Computed values

According to PBEsol, WMoSi4 in C2/m has a unit-cell edge length a of 8.444 angstrom, a b of 3.195 angstrom and a c lattice constant of 6.390 angstrom. According to LDA, the (110) face of tetragonal silicon(IV) oxide in I4̄ (12.3 Å film) has an IP of 8.05 eV. Experiment gives SiO2 (amorphous) an ionisation energy of 9.4 eV. According to PBE, L12 CuPt₃ has a D(E) averaged from about 0.4 eV below to about 0.4 eV above E_F of 0.868 states/eV per atom. At the PBE level, Se incorporated on the P sublattice (Se_{P}) in trigonal Ga₂PAs in P3m1 (1 in 9) shows a unit-cell edge length a of 4.006 angstrom, a c lattice constant of 6.531 angstrom, a ⟨d⟩ from the doped site to its 4 NNs of 2.592 angstrom and a ΔV_atom/V_atom of 2.077 %. At the rev-vdW-DF2 level, monoclinic nickel hexathiohypodiphosphate in C2/m shows a largest on-site spin moment of 1.035 Bohr magnetons. As measured, NiPS3 (C2/m) has an ordered moment of 1.05 μB (monoclinic layered honeycomb, for Ni, quoted from earlier experiment). At the rVV10 level, the (110) surface of LiInO2 in I41/amd (7.7 Å film) shows an E_vac − E_CBM of 4.11 eV. According to PBEsol, the (100) face of orthorhombic FeAlF₅ in Immm (5.4 Å film) has a mean NN distance of 1.810 angstrom, a vertical distance between the film's topmost and bottommost nuclei of 4.227 angstrom and a shortest nearest-neighbor distance of 1.730 angstrom. According to PBEsol, the (101̄0) face of w-aluminium nitride (16.2 Å film) has an IP of 5.73 eV. When AlN (P63mc) is measured, the ionisation energy is 9.5 eV (air-exposed epitaxial film, unchanged after sputter and anneal, synchrotron ARUPS). According to PBEsol, the (010) surface of Fe5Ni in Cmmm (3.9 Å film) has a D(E) averaged from about 0.2 eV below to about 0.2 eV above E_F of 1.167 states/eV per atom, a spin polarisation near the Fermi level of -55.55 % and a largest on-site spin moment of 2.701 Bohr magnetons. According to PBEsol, MnWCoNi in Fmmm has a D(E) averaged from about 0.4 eV below to about 0.4 eV above E_F of 1.105 states/eV per atom. According to PBEsol, In incorporated on the Cd sublattice (In_{Cd}) in L12 CdPt₃ (1 in 8) has a D(E) averaged from about 0.4 eV below to about 0.4 eV above E_F of 0.803 states/eV per atom. According to LDA, the (001) face of delta′-dititanium nitride in I4₁/amd (11.0 Å film) has a D(E) averaged from about 0.2 eV below to about 0.2 eV above E_F of 0.606 states/eV per atom.